Calculated properties

ordered In₀.₂₅Ga₀.₇₅Se (space group P6₃mc, no. 186) was studied in HSE, where its computed Eg^dir equals 1.55 eV.
In the lab, Al2Te3 (wurtzite, P63mc) shows an optical gap of 2.2 eV (300 K). Within r2SCAN+rVV10, Al₂Te₃ (aluminum telluride) (space group Cc, no. 9) is found to have a computed Eg^dir of 1.86 eV.
Within HSE, ordered Mg₀.₇₅Zn₀.₂₅Te (space group I4̄2m, no. 121) is found to have a computed Eg^dir of 2.94 eV and a computed Eg^SOC of 2.65 eV.
Within HSE, CaSc4Si3O13 (space group P63) is found to have a computed Eg^dir of 5.89 eV.
Experimentally, Y1.5In0.5O3 (alloy, Ia-3) has a band gap of 4.7 eV (film, UV-vis transmission). InY₃O₆ (space group Ia3̄, no. 206) was studied in HSE, where its computed Eg^dir equals 4.09 eV, its computed Eg^SOC equals 4.04 eV, its crystallographic density Dx equals 5.50 g/cm³ and its formation energy with respect to competing phases equals 28 meV per atom.
Within HSE, TlCa2IrO6 (space group C2/m) is found to have a computed Eg^dir of 1.92 eV and a computed Eg^SOC of 1.68 eV.
ordered Sn₀.₅Ge₀.₅Te (space group R3m, no. 160) was studied in HSE, where its computed Eg^dir equals 0.76 eV.
Within r²SCAN, Sr2AlO3F (space group P4/nmm) is found to have a computed Eg^dir of 4.93 eV.
Within HSE, MgB₉N (space group R3̄m, no. 166) is found to have a computed Eg^dir of 2.43 eV.
Within HSE, Sc2MoO6 (space group P321) is found to have a computed Eg^dir of 3.78 eV and a computed Eg^SOC of 3.65 eV.
Within HSE, InAsSe (space group Pnma) is found to have a computed Eg^dir of 1.19 eV and a computed Eg^SOC of 1.16 eV.
Measurements on NiMoO4 (C2/m) find a smallest direct gap of 2.99 eV (single crystal, 295 K, optical absorption) and an optical gap of 2.81 eV (powder, UV-Vis diffuse reflectance). α-NiMoO4 (space group C2/m) was studied in r2SCAN+U, where its computed Eg^dir equals 3.20 eV and its computed Eg^SOC equals 3.12 eV.
AlZn₂AgTe₄ (space group I4̄2m, no. 121) was studied in HSE06+D3, where its computed Eg^dir equals 2.21 eV, its crystallographic density Dx equals 5.68 g/cm³ and its formation energy with respect to competing phases equals 5 meV per atom.
When Sb2Se2S (alloy, Pnma) is measured, the band gap is 1.25 eV (nanostructure, optical absorption). Sb2Se2S (space group Pnma) was studied in r2SCAN+rVV10, where its computed Eg^dir equals 1.15 eV.
MgGe₂O₃ (space group Pnma, no. 62) was studied in HSE, where its computed Eg^dir equals 2.73 eV.
Within HSE, GaAsF₆ (space group R3̄, no. 148) is found to have a computed Eg^dir of 5.64 eV.
SrBON (space group P2₁/c, no. 14) was studied in HSE, where its computed Eg^dir equals 4.81 eV and its computed Eg^SOC equals 4.77 eV.
Within HSE, Zr₅Sc₂O₁₃ (space group R3, no. 146) is found to have a computed Eg^dir of 5.58 eV and a computed Eg^SOC of 5.57 eV.
When Na4SiO4 (P-1) is measured, the density is 2.5 g/cm³. Within HSE, Na4SiO4 (space group P-1) is found to have a computed Eg^dir of 5.07 eV, a crystallographic density Dx of 2.66 g/cm³ and a formation energy with respect to competing phases of -69 meV per atom.
Within HSE, Ga₂Ti₆O (space group Fm3̄m, no. 225) is found to have a computed Eg^dir of 0.37 eV.
Within HSE, Sr₂GaTaO₆ (strontium gallium tantalate) (space group I4/m, no. 87) is found to have a computed Eg^dir of 5.69 eV and a computed Eg^SOC of 5.59 eV.
Within HSE06+D3, ordered MgTe₀.₅Se₀.₅ (space group R3m, no. 160) is found to have a computed Eg^dir of 2.75 eV, a computed Eg^SOC of 2.45 eV, a crystallographic density Dx of 3.73 g/cm³ and a formation energy with respect to competing phases of 104 meV per atom.
ZnCu₂SiTe₂S₂ (space group C2, no. 5) was studied in HSE, where its computed Eg^dir equals 1.78 eV.
MgSb4Te7 (space group P-3m1) was studied in HSE06+D3, where its computed Eg^dir equals 0.36 eV, its crystallographic density Dx equals 6.59 g/cm³ and its formation energy with respect to competing phases equals 8 meV per atom.
Within HSE, Ca₂SrO₃ (space group P3̄m1, no. 164) is found to have a computed Eg^dir of 5.31 eV.
SnV4O12 (space group P-1) was studied in HSE, where its computed Eg^dir equals 3.63 eV.
Within HSE, Ga2MoO6 (space group P42/mnm) is found to have a computed Eg^dir of 2.10 eV, a crystallographic density Dx of 5.95 g/cm³ and a formation energy with respect to competing phases of 123 meV per atom.
Experiment gives La2Ti2O7 (P21) an optical gap of 4.0 eV. Within HSE, pyrochlore lanthanum dititanate (space group Fd3̄m, no. 227) is found to have a computed Eg^dir of 4.43 eV.
Within HSE, NbUCsO₆ (space group P2₁/c, no. 14) is found to have a computed Eg^dir of 4.27 eV.
Within HSE, InZnAsSe (space group R3m, no. 160) is found to have a computed Eg^dir of 0.95 eV, a crystallographic density Dx of 5.32 g/cm³ and a formation energy with respect to competing phases of 46 meV per atom.
CuHo₃GeS₇ (space group P6₃, no. 173) was studied in HSE (remark: 4f levels left out), where its computed Eg^dir equals 2.77 eV and its computed Eg^SOC equals 2.76 eV.
Within HSE, MnTi2S6 (space group P-3m1) is found to have a computed Eg^dir of 1.11 eV.